Calculated properties

According to DFT (PBEsol), cubic NNb has a volume per atom of 10.5 A^3/atom. Measurements on it find a volume of 10.50 Å³/atom (diffraction).
According to r2SCAN+rVV10, Na3V6N11 (P4bm) has a volume per atom of 13.7 A^3/atom.
At the PET-MAD-S 1.6 (machine-learned potential) level, Tl3GeF7 (P4/mbm) (+1.6% biaxial strain in the (001) plane) shows a volume per atom of 17.4 A^3/atom.
According to AM05, trigonal Cd3SeTe2 (#156) has a volume per atom of 32.6 A^3/atom.
At the DFT (PBEsol) level, rhombohedral AuCGeV (#160) shows a volume per atom of 16.5 A^3/atom.
According to DFT (PBE), 2H-Au (+1.6% biaxial strain in the (11-20) plane) has a volume per atom of 18.1 A^3/atom. Measurements on unstrained Au (P63/mmc) find a volume of 17.77 Å³/atom (diffraction).
According to DFT (PBEsol), orthorhombic C5Ta3VW (#44) (+1% biaxial strain in the (001) plane) has a volume per atom of 10.6 A^3/atom.
According to DFT (PBE), tetragonal O8Sn3Ti (#121) has a volume per atom of 11.5 A^3/atom.